CuP2O6 (C2/c) was studied in PBEsol, where its atomic volume equals 12.4 Å^3/atom.

Within HSE06, Ac4Te5S (P21/m) is found to have a computed direct band gap of 1.12 eV.

P2BrCl7 (Cm) was studied in r²SCAN+rVV10, where its magnetic moment per atom equals 0.00 μB/atom.

Within PBE, IrCeSi2 (Cmcm) is found to have a magnetic moment per atom of 0.00 μB/atom.

Within r²SCAN+rVV10, In3TaS2 (P-6m2) is found to have a magnetic moment per atom of 0.00 μB/atom.

Within HSEsol, ZnKAs (P-6m2) is found to have an atomic volume of 26.0 Å^3/atom. In the lab, ZnKAs (P63/mmc) shows a volume of 26.43 Å³/atom (diffraction).

Within r2SCAN, Fe4HfSc (F-43m) is found to have a ρ_calc of 8.54 g/cc, a decomposition energy (negative if stable) of -4 meV per atom, a cohesive energy of the solid of 5.06 eV per atom and a total DOS at the Fermi energy of 0.35 per eV per atom.

Within PBEsol+U+V (U and V by linear response), VO (C2/m) (element: V) is found to have a maximum local magnetic moment (PBEsol+U+V) of 2.24 μB.